Experiment gives ZnS (F-43m) a highest zone-centre phonon of 278 cm⁻¹ (at 16 K, by Raman scattering). We ran r2SCAN+rVV10 on zinc-blende ZnS [F-43m] (remark: without LO-TO splitting) and found that its highest zone-center phonon frequency is 279 cm-1.

We ran HSEsol on bismuthinite (Bi2S3) [Pnma] (remark: without LO-TO splitting) and found that its highest zone-center phonon frequency is 314 cm-1.

Measurements on InP (F-43m) find a highest zone-centre phonon of 306.9 cm⁻¹ (zinc blende (B3), confocal micro-Raman). We ran SCAN on zinc-blende indium monophosphide (remark: without LO-TO splitting) and found that its highest zone-center phonon frequency is 299 cm-1.

When beta-Bi₂Mo₂O₉ is calculated with r2SCAN+D4 (remark: without LO-TO splitting), the highest zone-center phonon frequency is 923 cm-1.

Experimentally, Sb2Te3 (R-3m) has a highest zone-centre phonon of 166.4 cm⁻¹ (Raman). When rhombohedral diantimony tritelluride is calculated with r2SCAN (remark: without LO-TO splitting), the highest zone-center phonon frequency is 171 cm-1.

As measured, RbCl (Fm-3m) has a highest zone-centre phonon of 118 cm⁻¹ (film, far-infrared transmission). When rock-salt RbCl [Fm-3m] is calculated with HSE06 (remark: without LO-TO splitting), the highest zone-center phonon frequency is 106 cm-1.

When rubidium hexafluorozirconate [P3̄m1] is calculated with HSE06 (remark: without LO-TO splitting), the highest zone-center phonon frequency is 579 cm-1.

In experiments on SiC (F-43m), the highest zone-centre phonon is 797.5 cm⁻¹ (3C (zinc blende), 292 K, FTIR reflectance). When 3C-SiC [F-43m] is calculated with PET-OMat, harmonic, on a structure that the potential relaxed and DFT didn't (remark: without LO-TO splitting), the highest zone-center phonon frequency is 777 cm-1.